Simulation summary

Measurements on Ag3AsO4 (P-43n) find a band gap of 1.55 eV (powder, diffuse reflectance).
Q: What does HSE06 give for rhombohedral silver(I) arsenate (space group R3c) (remark: doubtful)?
A: The calculated bandgap energy is 1.29 eV.